First-principles data

Compound & Symmetry & Case & Theory & V/N [Å^3/atom] & measured \\
\hline
rock-salt lithium chloride & Fm-3m, #225 & +1.5% (110) biaxial strain & PBE+D4 & 17.0 & unstrained LiCl (Fm-3m): volume 17.00 Å³/atom (diffraction) \\
TaK2SbO6 & P4/mmm, #123 & - & PBEsol & 12.6 & - \\
TaFeSr2O6 & P4/mmm, #123 & +1% uniaxial strain parallel to [100] & MACE-MPA-0 (machine-learned potential) & 13.2 & unstrained TaFeSr2O6 (P21/c): volume 12.57 Å³/atom (diffraction) \\
CoIrRu & P3m1, #156 & -2.25% (0001) biaxial strain & SevenNet-l3i5 (machine-learned potential) & 12.9 & - \\